At the r2SCAN level, rhombohedral Ga2N5Sc3 (R3m) shows a static permittivity of 11.9.

According to r2SCAN, chalcopyrite AlCuSe2 (I-42d) (-2% biaxial strain in the (100) plane) has a static permittivity of 8.8. Experiment gives unstrained AlCuSe2 (I-42d) a static permittivity of 8.28 (in the basal plane, polarised infrared reflectivity).